Computed values

According to r2SCAN, BaNiCl6 (space group R-3m) (at 1 GPa) has a median optical transition energy E_med of 1.634 eV.
According to r2SCAN, Al4ZrGeS10 (space group Amm2, #38) has a calculated band gap of 0.9 eV.
According to HSE06, GeGaF5 (space group C2/c, #15) has a calculated band gap of 5.6 eV.
According to mBEEF, Ti5Ga2N3 (titanium gallium nitride) (space group R-3m, #166) has a near-Fermi-level density of states (DOS, window half-width ≈ 0.2 eV) of 0.505 states/eV per atom.
According to PBEsol+DMFT, intermetallic Mo2Ir3Au3 (space group Pmmn, #59) has a largest paramagnetic-state d-shell local moment at long times of 0.264 μ_B, a maximum equal-time d-shell moment of 1.837 μ_B and a quasiparticle mass enhancement 1/Z of 1.112.
According to SevenNet-l3i5 (machine-learned potential), NaRuO3 (space group R-3c) (remark: not the ground state) has a volume per atom of 11 Å^3/atom.
According to HSE06, β-tellurium trioxide has a calculated band gap of 3.0 eV. In the lab, it shows a band gap of 3.1 eV (reanalysis of a published diffuse reflectance spectrum).
At the GFN1-xTB (tight binding) level, Si (space group Ia-3) (+3.6% uniaxial strain along [001], other dimensions held) shows an E_strain of 10.46 meV atom⁻¹ and a uniaxial stress (+ tensile, − compressive) of 4.370 GPa.
According to PBEsol, intermetallic IrZn2Cu4 (space group R3m, #160) has a calculated band gap of 0.0 eV.
According to MS2, NaSrHfNbO6 (space group F-43m) has a calculated direct band gap of 2.818 eV.
According to DD-r²SCANH, minrecordite CaZnC2O6 has a calculated direct band gap of 9.355 eV.
According to SG4, Al7P4Sb3 (space group R3) (-3% biaxial strain in the (11-20) plane, other dimensions held) has a calculated direct band gap of 1.238 eV.
At the rev-vdW-DF2 level, AlSCl (space group P21/m) shows a K0 of 16 GPa.
At the MS0 level, intermetallic MgHfCu4 (space group F-43m, #216) shows a near-Fermi-level density of states (DOS, window half-width ≈ 0.2 eV) of 0.332 states/eV per atom.
According to r2SCAN, V3W3Sb2 (vanadium tungsten antimonide) (space group R32, #155) has a near-Fermi-level density of states (DOS, window half-width ≈ 0.2 eV) of 0.625 states/eV per atom.
According to PBEsol, ZrNbF6 (zirconium niobium fluoride) (space group Fm-3m, #225) has a volume per atom of 18 Å^3/atom.
According to HSE06, FrMnBi (space group P4/nmm) (on the lattice of FrMnSb) has a calculated band gap of 1.0 eV.
At the HSE06+D3 level, dimorphite (As4S3) (space group Pnma) (at 0.5 GPa) shows a cell parameter a of 9.171 Å, a lattice parameter b of 7.892 Å, a lattice parameter c of 10.38 Å, a density of 3.502 g/cm^3, an avg. NN distance rNN of 2.213 Å and a minimum distance from S to its nearest neighbors of 2.209 Å. In the lab, As4S3 (Pnma) shows a = 9.12, b = 7.99, c = 10.1 Å (diffraction, on the paper's own axes). In the lab, As4S3 (dimorphite I, Pnma) at ambient pressure shows a density of 3.51 g/cm³.
According to LDA, As8Te3 (space group R-3m, #166) (pressurized to 1 GPa) (remark: doubtful: the k-mesh, or the interpolation on it, may be too coarse) has a near-Fermi-level density of states (DOS, window half-width ≈ 0.4 eV) of 0.190 states/eV per atom.
According to vdW-DF, intermetallic Co5Ag3 (space group P3m1, #156) (without spin polarization) has a near-Fermi-level density of states (DOS, window half-width ≈ 0.2 eV) of 2.193 states/eV per atom.
At the MS-PBEl level, TiAl3-type TaPd3 shows a near-Fermi-level density of states (DOS, window half-width ≈ 0.2 eV) of 0.342 states/eV per atom and an average Fermi velocity of 5.442 10⁵ m/s.
At the MACE-MPA-0 (machine-learned potential) level, Co2PtIr2Al3 (space group Pmm2) shows a softest optical mode frequency at q = 0 (negative if unstable) of -36.69 1/cm.
According to PBEsol, BaTa2S6 (space group C2/m) has an electron band mass of 0.80 mₑ.
According to r²SCAN+rVV10, Sc2Pd3Ag (space group P4mm) (+2% biaxial strain in the (001) plane) has a near-Fermi-level density of states (DOS, window half-width ≈ 0.2 eV) of 0.561 states/eV per atom.
According to PET-OMat-S (machine-learned potential), Cd2Si2PAs3 (space group P1, #1) (P1-ordered, unlike-pair fraction 58%) has a K0 of 57 GPa.
At the r2SCAN level, intermetallic TiCu3Al8 (space group C222, #21) (pressurized to 12 GPa) shows a cell parameter a of 4.835 Å, a lattice parameter b of 8.636 Å, a lattice parameter c of 8.056 Å, a density of 4.485 g/cm^3, an avg. NN distance rNN of 2.469 Å and a minimum distance from Ti to its nearest neighbors of 2.418 Å.
At the PET-OMAD-S+D3(BJ) (machine-learned potential) level, Cs2KYBr6 (space group Fm-3m) (+3.6% biaxial strain in the (001) plane) shows a volume per atom of 40 Å^3/atom.
According to mBEEF, Pd2C (space group I4/mcm) (remark: doubtful) has an enthalpy of formation of 0.9 eV per atom.
According to EAM (force field), intermetallic Fe5Al6 (space group Immm, #71) (biaxially strained by +1% in the (010) plane) has a volume per atom of 15 Å^3/atom.
At the MS-B86bl level, NpSi (space group P21/m) (+4.5% biaxial strain in the (100) plane) shows a near-Fermi-level density of states (DOS, window half-width ≈ 0.4 eV) of 2.151 states/eV per atom and a maximum local spin moment of 3.900 μ_B.
At the r2SCAN level, AuSbSe (space group C2/m) (at 4 GPa) shows a cell parameter a of 11.66 Å, a lattice parameter b of 3.791 Å, a lattice parameter c of 6.768 Å, a density of 9.190 g/cm^3, an avg. NN distance rNN of 2.586 Å and a minimum distance from Sb to its nearest neighbors of 2.640 Å.
At the optB88-vdW level, intermetallic MnFe4 (space group C2/m, #12) (biaxially strained by +3.6% in the (001) plane) shows a near-Fermi-level density of states (DOS, window half-width ≈ 0.2 eV) of 0.972 states/eV per atom, an electron spin polarization in an energy window around EF of 36.08 % and a maximum local spin moment of 2.227 μ_B.